compound, space group, theory, result, expt.
monoclinic GaTe, C2/m, "r2SCAN, corrected for spin-orbit coupling", ΔEf -0.4 eV atom⁻¹, "formation enthalpy = -78.8 kJ/mol (298 K, calorimetry)"
β-digallium triselenide, Cc, optB86b-vdW, calculated band gap Eg 1.0 eV, "band gap = 2.04 eV (β, 77 K, indirect, electroabsorption)"
CsCl-type HfRu, -, B3LYP, ΔEf -1.0 eV atom⁻¹, formation enthalpy = -183.6 kJ/mol (calorimetry)
eulytine (bismuth orthosilicate), -, vdW-DF3-opt2, ΔEf -2.2 eV atom⁻¹, -
A15 trichromium silicide, -, RPBE, incompressibility 234 GPa, -
LuCo3, R-3m, optB88-vdW, ΔEf -0.2 eV atom⁻¹, -
Heusler Rh2CuSn, -, r2SCAN, energy required to separate the solid into free neutral atoms 4.88 eV atom⁻¹, -
Ga4SnS7, Pc, PBE0, ΔEf -0.8 eV atom⁻¹, -